GeSiO4 [Cmmm] by PBE0 -> calculated max. energy gap near EF 5.872 eV, calculated energy of the lowest unoccupied state relative to the highest occupied state 5.872 eV
Sr2MgB2O6 [C2/m] by PBE0@PBE -> calculated energy band gap 7.42 eV [experiment: optical gap 7.21 eV (single crystal, UV cut-off edge in transmission)]
Ti2C [I41/amd] by DFT-PBE -> DOS near EF (about ±0.4 eV) 0.526 states/eV per atom
CaCu2O3 [Pmmn] by DFT-PBE -> DOS near EF (about ±0.4 eV) 0.296 states/eV per atom